{"compound": "BaCd₂", "space_group": "Imma", "system": "cell setting with a < b < c", "method": "r²SCAN", "unit-cell parameter a [angstrom]": 5.282, "b lattice parameter [angstrom]": 8.460, "length of lattice vector c [angstrom]": 8.560}
{"compound": "ZrO₂ in the polar orthorhombic Pca2_1 structure with Y replacing 6.25% and Ge replacing 3.12% of the cations, charge-balanced by vacancies on 1.56% of the O sites", "system": "zero stress, one Zr₂₉Y₂GeO₆₃ special quasirandom structure (SQS)", "method": "r²SCAN", "remark": "not checked against measurements", "a lattice parameter [angstrom]": 5.286, "b lattice parameter [angstrom]": 5.090, "unit-cell dimension along the c axis [angstrom]": 5.119}
{"compound": "polar orthorhombic (Pca21) HfO2 with Zr on 25% of the cation sites, with the dopants filling adjacent cation planes in turn, normal to the polar phase's a axis", "system": "stress-free, Hf24Zr8O64 cell", "method": "r²SCAN", "a lattice parameter [angstrom]": 5.257, "b lattice parameter [angstrom]": 5.040, "unit-cell dimension along the c axis [angstrom]": 5.068}
{"compound": "Pca2₁ HfO₂ with 3.12% Be on cation sites, compensated by vacancies on 1.56% of O sites", "system": "(001) film, in-plane biaxial strain +2%, a single quasi-random Hf₃₁BeO₆₃ configuration", "method": "r²SCAN", "remark": "not checked against measurements", "a lattice parameter [angstrom]": 5.353, "b lattice parameter [angstrom]": 5.146, "unit-cell dimension along the c axis [angstrom]": 4.998}
{"compound": "Ti-substituted Pca2₁ Hf₀.₅Zr₀.₅O₂, 6.25% of cation sites", "system": "(111) film, in-plane biaxial strain -1%, a single quasi-random Hf₁₅Zr₁₅Ti₂O₆₄ configuration", "method": "PBEsol", "remark": "not checked against measurements", "a lattice parameter [angstrom]": 5.209, "b lattice parameter [angstrom]": 4.995, "unit-cell dimension along the c axis [angstrom]": 5.024}
{"compound": "layered hexagonal AlN (layers constrained to be planar) with 33.3% of all cations replaced by Sc, exclusively in alternate basal planes", "system": "σ = 0, Al₃₂Sc₁₆N₄₈ supercell", "method": "r2SCAN+rVV10", "a lattice parameter [angstrom]": 3.438, "unit-cell dimension along the c axis [angstrom]": 4.281}
{"compound": "YZnGe", "space_group": "P6₃/mmc", "method": "r²SCAN", "unit-cell parameter a [angstrom]": 4.189, "length of lattice vector c [angstrom]": 15.892}
{"compound": "Pca2₁ Hf₀.₅Zr₀.₅O₂ with 6.25% Al on cation sites, compensated by vacancies on 1.56% of O sites", "system": "(111) film, in-plane biaxial strain +2%, a single quasi-random Hf₁₅Zr₁₅Al₂O₆₃ configuration", "method": "r2SCAN+rVV10", "remark": "not checked against measurements", "a lattice parameter [angstrom]": 5.273, "b lattice parameter [angstrom]": 5.072, "unit-cell dimension along the c axis [angstrom]": 5.062}
{"compound": "Ca and Ta co-doped wurtzite AlN (8.33% and 4.17% of cation sites, respectively)", "system": "zero stress, one Al₄₂Ca₄Ta₂N₄₈ special quasirandom structure (SQS)", "method": "r2SCAN+rVV10", "remark": "not checked against measurements", "a lattice parameter [angstrom]": 3.177, "unit-cell dimension along the c axis [angstrom]": 5.033}
{"compound": "layered hexagonal GaN alloyed with Sc (16.7% of the cation sublattice), flat layers imposed", "system": "epitaxial constraint: wurtzite-phase (0001), biaxial strain +1%, single quasirandom configuration, Ga₄₀Sc₈N₄₈", "method": "LDA", "remark": "not checked against measurements", "a lattice parameter [angstrom]": 3.240, "unit-cell dimension along the c axis [angstrom]": 4.801}
{"compound": "rutile TiO₂", "system": "(001) thin film with 50% of the strain needed to lattice-match IrO₂, P42/mnm structure, referred to ideal rutile axes a ≤ b", "method": "r2SCAN+rVV10", "remark": "not checked against measurements", "unit cell parameter a [angstrom]": 4.529, "b-axis lattice constant [angstrom]": 4.529, "length of lattice vector c [angstrom]": 2.975, "V per formula unit [Å3]": 30.51}
{"compound": "Pca2₁ ZrO₂ with 6.25% La on cation sites, compensated by vacancies on 1.56% of O sites", "system": "(111) film, in-plane biaxial strain +1%, a single quasi-random Zr₃₀La₂O₆₃ configuration", "method": "PBEsol", "remark": "not checked against measurements", "a lattice parameter [angstrom]": 5.303, "b lattice parameter [angstrom]": 5.097, "unit-cell dimension along the c axis [angstrom]": 5.135}
{"compound": "Pca2₁ HfO₂ with 12.5% Gd on cation sites, compensated by vacancies on 3.12% of O sites", "system": "(001) film, in-plane biaxial strain +2%, a single quasi-random Hf₂₈Gd₄O₆₂ configuration", "method": "PBEsol", "remark": "not checked against measurements", "a lattice parameter [angstrom]": 5.355, "b lattice parameter [angstrom]": 5.165, "unit-cell dimension along the c axis [angstrom]": 5.055}
{"compound": "Ca and Ti co-doped wurtzite AlN (16.7% and 16.7% of cation sites, respectively)", "system": "zero stress, one Al₃₂Ca₈Ti₈N₄₈ special quasirandom structure (SQS)", "method": "r2SCAN+rVV10", "remark": "not checked against measurements", "a lattice parameter [angstrom]": 3.250, "unit-cell dimension along the c axis [angstrom]": 5.098}
{"compound": "Al₀.₇₅Sc₀.₂₅N:Ca (layered hexagonal, planarity enforced, Ca = 12.5% of cations, compensating V_N = 4.17% of N sites)", "system": "zero stress, one Al₃₀Sc₁₂Ca₆N₄₆ special quasirandom structure (SQS)", "method": "r²SCAN", "remark": "not checked against measurements; an electronic state is unsure", "a lattice parameter [angstrom]": 3.493, "unit-cell dimension along the c axis [angstrom]": 4.330}
{"compound": "rock salt ZnO with Be on 16.7% of the cation sites", "system": "stress-free, one quasi-random Zn40Be8O48 cell", "method": "r2SCAN+rVV10", "remark": "not checked against measurements", "a lattice parameter [angstrom]": 4.236}
{"compound": "Mg and Ge co-doped wurtzite AlN (4.17% and 4.17% of cation sites, respectively)", "system": "zero stress, one Al₄₄Mg₂Ge₂N₄₈ special quasirandom structure (SQS)", "method": "r²SCAN", "remark": "not checked against measurements", "a lattice parameter [angstrom]": 3.117, "unit-cell dimension along the c axis [angstrom]": 4.997}
{"compound": "perovskite-type SrTiO₃", "system": "(110) film at +0.5% biaxial strain, space group Cc, pseudocubic axes a ≤ b", "method": "LDA", "remark": "not checked against measurements; its symmetry isn't settled", "unit cell parameter a [angstrom]": 3.854, "b-axis lattice constant [angstrom]": 3.854, "length of lattice vector c [angstrom]": 3.873, "V per formula unit [Å3]": 57.53, "average cation–anion–cation bond angle between linked octahedra [degrees]": 170.8, "max. cell-angle deviation from 90° [degrees]": 0.6}
{"compound": "polar orthorhombic (Pca21) ZrO2 with In on 6.25% of the cation sites and compensating vacancies on 1.56% of the O sites", "system": "(111) film at -2% biaxial strain, one quasi-random Zr30In2O63 cell", "method": "r²SCAN", "remark": "not checked against measurements", "a lattice parameter [angstrom]": 5.246, "b lattice parameter [angstrom]": 5.047, "unit-cell dimension along the c axis [angstrom]": 5.084}
{"compound": "perovskite-type BaZrO₃", "system": "(001) film at +2% biaxial strain, space group Fmmm, pseudocubic axes a ≤ b", "method": "r2SCAN+rVV10", "remark": "not checked against measurements", "unit cell parameter a [angstrom]": 4.278, "b-axis lattice constant [angstrom]": 4.278, "length of lattice vector c [angstrom]": 4.150, "V per formula unit [Å3]": 75.94, "average cation–anion–cation bond angle between linked octahedra [degrees]": 175.9}
{"compound": "perovskite SrTiO3 with 1 Mg for Ti and 1 W for Ti in 4 formula units", "system": "lowest arrangement found, stress-free, space group P-1, pseudocubic axes a ≤ b ≤ c", "method": "LDA", "remark": "not checked against measurements", "unit cell parameter a [angstrom]": 3.864, "b-axis lattice constant [angstrom]": 3.864, "length of lattice vector c [angstrom]": 3.918, "V per formula unit [Å3]": 58.51, "average cation–anion–cation bond angle between linked octahedra [degrees]": 169.0}
{"compound": "Pca2₁ ZrO₂", "system": "(001) layer biaxially strained by -2%", "method": "r²SCAN", "remark": "not checked against measurements", "a lattice parameter [angstrom]": 5.180, "b lattice parameter [angstrom]": 4.970, "unit-cell dimension along the c axis [angstrom]": 5.164}
{"compound": "zinc blende GaN doped with 4.17% Nd on the cation sites", "system": "zero stress, one Ga₄₆Nd₂N₄₈ special quasirandom structure (SQS)", "method": "r2SCAN+rVV10", "remark": "not checked against measurements", "a lattice parameter [angstrom]": 4.529}
{"compound": "D022 Al3Ta", "space_group": "I4/mmm", "observed": "a = 3.84, c = 8.56 Å (DO22)", "method": "PBEsol", "unit-cell parameter a [angstrom]": 3.828, "length of lattice vector c [angstrom]": 8.500}
{"compound": "layered hexagonal AlN alloyed with B (16.7% of the cation sublattice), flat layers imposed", "system": "epitaxial constraint: wurtzite-phase (0001), biaxial strain -3%, single quasirandom configuration, Al₄₀B₈N₄₈", "method": "LDA", "remark": "not checked against measurements", "a lattice parameter [angstrom]": 2.912, "unit-cell dimension along the c axis [angstrom]": 5.207}
{"compound": "w-Al₀.₆₇Sc₀.₃₃N:Y with Y at 2.08% of cation sites", "system": "zero stress, one Al₃₁Sc₁₆YN₄₈ special quasirandom structure (SQS)", "method": "LDA", "remark": "not checked against measurements", "a lattice parameter [angstrom]": 3.262, "unit-cell dimension along the c axis [angstrom]": 4.920}
{"compound": "V₃B₂", "space_group": "P4/mbm", "observed": "a = 5.76, c = 3.04 Å (D5a)", "method": "r²SCAN", "unit-cell parameter a [angstrom]": 5.701, "length of lattice vector c [angstrom]": 3.005}
{"compound": "Sc-doped rocksalt AlN with 45.8% of the cation sites substituted", "system": "zero stress, one Al₂₆Sc₂₂N₄₈ special quasirandom structure (SQS)", "method": "LDA", "a lattice parameter [angstrom]": 4.231}
{"compound": "Ruddlesden-Popper Sr2TiO4 with 4 Ba for Sr in 4 formula units", "system": "lowest arrangement found, stress-free, space group P4/nmm, the ideal Ruddlesden-Popper cell's axes a ≤ b", "method": "LDA", "remark": "not checked against measurements", "unit cell parameter a [angstrom]": 3.892, "b-axis lattice constant [angstrom]": 3.892, "length of lattice vector c [angstrom]": 12.738, "V per formula unit [Å3]": 96.47, "average cation–anion–cation bond angle between linked octahedra [degrees]": 179.9}
{"compound": "delta-AuSn", "space_group": "P63/mmc", "observed": "a = 4.323, c = 5.523 Å (NiAs (B8) type, powder, X-ray diffraction)", "method": "RPBE", "unit-cell parameter a [angstrom]": 4.460, "length of lattice vector c [angstrom]": 5.723}
{"compound": "perovskite BaTiO₃ with 1 Ca substituting for Ti and 1 O vacancy per 8 formula units", "system": "lowest-energy config. found, stress = 0, SG P1, pseudocubic a ≤ b ≤ c", "method": "PBEsol", "remark": "not checked against measurements; a lower form of the perovskite cell exists; functionals give different space groups", "unit cell parameter a [angstrom]": 3.946, "b-axis lattice constant [angstrom]": 4.097, "length of lattice vector c [angstrom]": 4.130, "V per formula unit [Å3]": 66.77, "average cation–anion–cation bond angle between linked octahedra [degrees]": 169.6}
{"compound": "CaPtIn", "space_group": "Pnma", "system": "lattice parameters b < a < c", "observed": "a = 7.28, b = 4.372, c = 8.356 Å (diffraction, on the paper's own axes)", "method": "r²SCAN", "unit-cell parameter a [angstrom]": 7.287, "b lattice parameter [angstrom]": 4.400, "length of lattice vector c [angstrom]": 8.379}